Calculated properties

Q: What does DFT (r2SCAN) give for V₂Tl₄O₇ (P3̄m1)?
A: The volume is 18.3 Å³/atom.
In experiments on it, the volume is 18.17 Å³/atom (293 K, diffraction).

Task: estimate the r2SCAN+U result for CrCo₁₅Ba₁₆O₄₈ (P1̄).
Answer: shear modulus 29 GPa and Young's modulus 80 GPa

Task: estimate the DFT (LDA) result for a (010) slab of InZr₃N (Cmcm).
Answer: work function 4.14 eV

Task: estimate the DFT (PBEsol) result for a (221) slab of L12 Ir₃V.
Answer: work function 4.94 eV

Q: What does DFT (r2SCAN) give for TaSc₃N₄ (R3̄m)?
A: The shear modulus is 167 GPa and the Young's modulus is 408 GPa.

Task: estimate the DFT (r2SCAN) result for Y5Pd2Cd (I4/mcm).
Answer: volume 26.0 Å³/atom

Task: estimate the r2SCAN+rVV10 result for InBiS₃ (Cmc2₁).
Answer: volume 25.1 Å³/atom

Q: What does DFT (r2SCAN) give for Sn₇AuGe₁₆O₄₈ (C2)?
A: The volume is 13.2 Å³/atom.

Task: estimate the r2SCAN+U ΔSCF, scaled to measurement result for SrH₂O (P2₁/m).
Answer: energy of Ce³⁺'s lowest 4f-5d absorption 3.00 eV

Task: estimate the DFT (PBEsol) result for a (001) slab of CrVC₂ (P4/mmm).
Answer: surface energy 1.39 J/m2

Task: estimate the G₀W₀@r2SCAN result for CdBe4Te5 (I-4).
Answer: computed band gap by G0W0 3.34 eV

Task: estimate the hybrid DFT (HSE06) result for Cs₂₄Pr₈Sb₁₅O₄₈B (P3m1) (remark: 4f levels left out).
Answer: computed band gap 3.96 eV

Task: estimate the DFT (r2SCAN) result for VSi (Pnma).
Answer: largest atomic moment 1.09 μB, magnetisation 0.00 T, size of the spin polarisation at Fermi level 0.00 % and lead of parallel spins over the best other order -28.9 meV per magnetic atom

Task: estimate the DFT (r2SCAN) result for MnP-type NiGe (rich: Ge).
Answer: surface energy of the lowest termination of the easiest face at the Ge-rich limit 1.14 J/m² and work function of the lowest termination of the easiest face at the Ge-rich limit 4.43 eV

Task: estimate the r2SCAN+rVV10 result for the (10-10) surface of Sc4InN3 (P63/mmc).
Answer: work function 3.11 eV

Q: What does DD-RSH-CAM give for β-Si₃N₄?
A: The computed band gap is 6.91 eV.
Measurements on Si3N4 (amorphous) find a band gap of 5.0 eV (298 K).